Relaxed structures from a DFT study of Ta on Zn's site in ZnS (F-43m)

They can include metastable forms and reference structures, such as a clean host or a free molecule. Learned potentials proposed many of the starting structures, and made any amorphous part.

A periodic cell (S27TaZn26, charge -2, net moment 1 μB), relaxed in DD-RSH-CAM with forces of up to 0.20 eV/Å left:
54
Lattice="-8.0852 0 8.0852 0 8.0852 8.0852 -8.0852 8.0852 0" pbc="T T T"
Zn -7.486 6.169 2.048
Zn -0.666 2.021 2.205
Zn -5.502 7.864 2.636
Zn -5.43 2.724 2.734
Zn -2.682 5.383 2.757
S -4.063 4.043 4.096
S -6.786 6.69 4.232
S -9.6 9.31 4.196
Zn -5.474 10.738 5.29
Zn -10.81 10.789 5.448
Zn -5.401 5.378 5.468
Zn -8.135 8.061 5.482
Zn -2.666 8.11 5.461
S -12.123 9.366 6.742
S -6.757 4.004 6.759
S -9.466 6.662 6.791
S -4.047 6.729 6.78
S -6.768 9.423 6.791
S -9.444 12.119 6.767
Zn -5.22 2.805 7.988
Zn -8.091 5.342 8.136
Zn -10.764 8.056 8.128
Zn -5.404 8.08 8.126
Zn -2.705 10.723 8.053
Zn -8.106 10.794 8.136
Zn -10.724 13.514 8.125
Ta -15.716 8.419 8.578
S -9.52 4.051 9.437
S -12.075 6.645 9.417
S -6.732 12.137 9.437
S -9.552 14.975 9.394
S -6.743 6.7 9.473
S -9.447 9.42 9.474
S -4.079 9.436 9.494
S -12.054 12.168 9.471
S -14.394 9.85 9.741
Zn -8.094 8.066 10.812
Zn -10.786 10.772 10.903
Zn -13.575 13.335 10.853
Zn -10.921 16.065 10.87
S -12.153 9.317 12.135
S -14.99 11.989 12.069
S -9.377 12.149 12.081
S -9.426 6.718 12.184
S -6.752 9.423 12.162
S -12.24 14.712 12.21
Zn -10.747 13.368 13.446
Zn -8.189 10.778 13.473
Zn -16.11 13.412 13.47
Zn -13.564 16.109 13.53
S -12.154 12.027 14.762
S -9.338 9.353 14.93
S -14.909 14.802 14.906
Zn -13.452 13.421 16.106

A periodic cell (S27TaZn26, charge -3), relaxed in DD-RSH-CAM with forces of up to 0.37 eV/Å left:
54
Lattice="-8.0852 0 8.0852 0 8.0852 8.0852 -8.0852 8.0852 0" pbc="T T T"
Zn -2.18 2.137 0.613
S -4.091 4.077 3.996
S -6.792 6.764 3.974
S -9.478 9.465 4.032
Zn -5.493 5.409 5.321
Zn -2.744 2.739 5.372
Zn -8.118 8.097 5.355
Zn -2.643 7.854 5.461
Zn -7.458 2.062 5.927
S -9.461 6.73 6.707
S -4.233 6.677 6.74
S -6.771 9.446 6.712
S -12.168 9.45 6.706
S -9.418 12.146 6.656
S -6.691 4.078 6.763
Zn -2.027 6.169 7.438
Zn -8.109 5.387 8.049
Zn -10.81 8.104 8.048
Zn -5.456 8.085 8.075
Zn -8.127 10.808 8.059
Zn -13.423 10.848 8.207
S -14.92 9.416 9.281
S -6.75 6.691 9.429
S -12.208 6.769 9.37
S -9.464 9.444 9.406
S -11.995 12.174 9.39
S -6.79 12.169 9.388
S -9.408 4.132 9.509
S -4.165 9.361 9.519
S -9.358 14.964 9.512
Zn -10.856 5.451 10.71
Zn -8.106 8.087 10.716
Zn -13.575 8.172 10.692
Zn -16.119 10.747 10.743
Zn -5.452 10.839 10.723
Zn -13.397 13.401 10.709
Zn -10.803 10.844 10.847
Zn -8.213 13.451 10.772
Zn -10.837 16.102 10.828
S -9.404 6.676 12.014
S -6.647 9.346 12.007
S -12.135 9.333 12.096
S -14.74 12.066 12.107
S -9.324 12.043 12.171
S -12.11 14.709 12.181
Zn -16.088 13.464 13.398
Zn -13.348 10.766 13.507
Zn -10.755 13.284 13.489
Zn -13.478 16.076 13.475
S -9.893 9.863 14.364
S -14.907 14.866 14.827
S -12.098 12.068 14.941
Ta -8.68 8.502 15.633
Zn -13.519 13.478 16.043

A periodic cell (S27TaZn26, charge -1, net moment 4 μB), relaxed in DD-RSH-CAM:
54
Lattice="-8.0852 0 8.0852 0 8.0852 8.0852 -8.0852 8.0852 0" pbc="T T T"
Zn -2.767 2.821 0.084
S -4.051 4.035 4.035
S -6.738 6.742 4.02
S -9.44 9.419 4.027
Zn -7.998 2.825 5.316
Zn -2.71 2.675 5.378
Zn -5.388 5.419 5.369
Zn -8.088 8.08 5.376
Zn -8.074 13.44 5.384
Zn -2.434 7.899 5.651
S -9.441 6.731 6.731
S -12.145 9.419 6.733
S -6.742 9.42 6.733
S -9.448 12.094 6.724
S -6.698 4.077 6.752
S -4.08 6.694 6.779
Zn -8.089 5.399 8.083
Zn -10.796 8.08 8.084
Zn -5.397 8.086 8.085
Zn -13.521 10.735 8.116
Zn -8.096 10.773 8.076
Zn -10.787 13.44 8.098
Zn -5.419 13.48 8.099
S -14.912 9.357 9.346
S -12.152 6.743 9.434
S -6.731 6.73 9.44
S -9.439 9.42 9.429
S -4.029 9.412 9.439
S -6.732 12.089 9.439
S -9.434 14.762 9.428
S -9.42 4.075 9.473
S -12.138 12.064 9.45
Zn -16.142 10.735 10.737
Zn -10.803 5.418 10.782
Zn -8.085 8.087 10.773
Zn -13.498 8.158 10.76
Zn -10.819 10.712 10.837
Zn -5.384 10.745 10.785
Zn -13.478 13.438 10.779
Zn -8.071 13.479 10.753
Zn -10.754 16.123 10.765
S -9.392 6.693 12.089
S -6.731 9.412 12.14
S -14.806 12.064 12.119
S -9.445 12.155 12.071
S -12.138 14.811 12.12
S -12.068 9.302 12.189
Zn -13.419 10.711 13.438
Zn -10.787 13.456 13.47
Zn -13.495 16.123 13.503
S -9.629 9.858 14.621
S -12.185 12.154 14.812
S -14.833 14.763 14.824
Ta -8.432 8.161 15.829

A periodic cell (S27TaZn26, charge -3, net moment 2 μB), relaxed in DD-RSH-CAM:
54
Lattice="-8.0852 0 8.0852 0 8.0852 8.0852 -8.0852 8.0852 0" pbc="T T T"
Zn -2.107 2.009 0.68
S -4.088 4.075 4.02
S -6.752 6.763 4.002
S -9.485 9.447 4.052
Zn -8.021 2.8 5.243
Zn -2.728 2.735 5.375
Zn -5.456 5.416 5.377
Zn -8.107 8.102 5.361
Zn -2.315 7.81 5.681
S -6.734 4.024 6.727
S -9.46 6.726 6.692
S -4.224 6.724 6.736
S -12.146 9.437 6.702
S -6.769 9.45 6.709
S -9.401 12.117 6.663
Zn -2.063 6.091 7.494
Zn -8.113 5.38 8.044
Zn -10.794 8.087 8.054
Zn -5.455 8.09 8.073
Zn -8.108 10.802 8.059
Zn -13.424 10.821 8.152
S -14.813 9.373 9.326
S -12.038 12.187 9.346
S -12.179 6.747 9.377
S -6.764 6.7 9.416
S -9.459 9.449 9.403
S -6.76 12.159 9.396
S -9.441 4.131 9.456
S -4.206 9.366 9.538
S -9.446 14.853 9.585
Zn -8.104 2.607 10.658
Zn -10.835 5.432 10.728
Zn -8.098 8.093 10.713
Zn -13.441 13.388 10.705
Zn -13.463 8.162 10.764
Zn -10.911 10.776 10.775
Zn -5.452 10.82 10.767
Zn -8.097 13.49 10.755
Zn -10.858 16.133 10.836
S -9.376 6.677 12.005
S -9.47 12.162 12.047
S -6.742 9.411 12.096
S -14.776 12.011 12.056
S -12.062 9.32 12.164
S -12.19 14.749 12.178
Zn -16.094 13.429 13.371
Zn -13.354 10.757 13.467
Zn -10.853 13.358 13.528
Zn -13.515 16.129 13.495
S -9.652 9.855 14.475
S -14.883 14.808 14.822
S -12.082 12.02 14.923
Ta -8.529 8.296 15.895
Zn -13.458 13.444 16.045

A periodic cell (S27TaZn26, charge -2, net moment 3 μB), relaxed in DD-RSH-CAM:
54
Lattice="-8.0852 0 8.0852 0 8.0852 8.0852 -8.0852 8.0852 0" pbc="T T T"
Ta -7.78 8.142 0.381
Zn -7.566 5.994 2.113
Zn -5.774 7.731 2.332
Zn -5.425 2.68 2.756
Zn -0.111 2.776 2.802
Zn -2.697 5.389 2.759
S -4.055 4.022 4.094
S -9.472 9.384 4.076
S -6.781 6.681 4.251
Zn -5.352 10.667 5.343
Zn -10.813 10.726 5.42
Zn -8.106 13.46 5.45
Zn -5.407 5.37 5.463
Zn -8.11 8.065 5.457
S -6.79 4.015 6.748
S -9.471 6.703 6.769
S -4.048 6.73 6.758
S -12.161 9.391 6.768
S -6.756 9.423 6.778
S -9.469 12.079 6.761
Zn -5.37 2.769 8.047
Zn -2.749 5.346 8.09
Zn -8.106 5.373 8.109
Zn -10.771 8.077 8.118
Zn -5.404 8.065 8.109
Zn -2.681 10.71 8.078
Zn -8.105 10.768 8.129
S -12.038 6.65 9.404
S -6.696 12.056 9.418
S -9.618 14.821 9.396
S -9.486 4.039 9.454
S -6.753 6.709 9.472
S -9.445 9.417 9.472
S -4.081 9.426 9.473
S -12.109 12.101 9.477
S -14.646 9.813 9.687
Zn -8.105 8.07 10.82
Zn -13.488 13.425 10.81
Zn -10.848 16.128 10.812
Zn -10.803 10.747 10.924
S -9.379 12.159 12.044
S -12.193 9.289 12.068
S -9.442 6.722 12.192
S -6.764 9.408 12.182
S -14.836 12.122 12.214
S -12.169 14.788 12.185
Zn -10.724 13.385 13.425
Zn -10.795 8.156 13.515
Zn -8.218 10.792 13.471
Zn -13.545 16.114 13.53
S -12.095 12.04 14.779
S -9.366 9.362 14.909
S -14.843 14.742 14.867
Zn -13.426 13.41 16.148

A periodic cell (S27TaZn26, charge -2, net moment 3 μB), relaxed in HSE06 with forces of up to 0.11 eV/Å left:
54
Lattice="-8.0852 0 8.0852 0 8.0852 8.0852 -8.0852 8.0852 0" pbc="T T T"
Ta -7.779 8.126 0.388
Zn -7.552 6.022 2.1
Zn -5.789 7.729 2.317
Zn -0.11 2.77 2.798
Zn -2.701 5.388 2.754
S -4.061 4.015 4.09
S -9.475 9.386 4.08
S -6.776 6.684 4.252
Zn -5.346 10.678 5.343
Zn -10.814 10.729 5.425
Zn -8.104 13.462 5.447
Zn -5.406 5.375 5.463
Zn -8.107 8.064 5.458
S -6.783 4.018 6.749
S -9.473 6.7 6.763
S -4.051 6.732 6.763
S -12.161 9.387 6.771
S -6.751 9.425 6.772
S -9.461 12.079 6.767
Zn -5.374 2.766 8.047
Zn -2.749 5.349 8.092
Zn -8.112 5.368 8.105
Zn -10.769 8.072 8.121
Zn -5.405 8.069 8.111
Zn -2.674 10.715 8.069
Zn -8.099 10.764 8.135
S -12.045 6.651 9.404
S -6.7 12.07 9.418
S -9.622 14.813 9.408
S -9.484 4.033 9.459
S -6.753 6.698 9.466
S -9.45 9.415 9.479
S -4.072 9.432 9.463
S -12.116 12.106 9.47
S -14.648 9.812 9.683
Zn -2.766 8.046 10.809
Zn -8.1 8.069 10.816
Zn -5.428 10.764 10.828
Zn -13.486 13.426 10.815
Zn -10.811 10.753 10.923
S -12.18 9.297 12.082
S -9.395 12.136 12.069
S -9.442 6.723 12.184
S -6.771 9.417 12.18
S -14.841 12.118 12.21
S -12.159 14.789 12.185
Zn -10.733 13.376 13.432
Zn -10.79 8.157 13.52
Zn -8.22 10.789 13.486
Zn -13.542 16.118 13.519
S -12.1 12.04 14.79
S -9.366 9.356 14.915
S -14.826 14.739 14.858
Zn -13.423 13.408 16.145
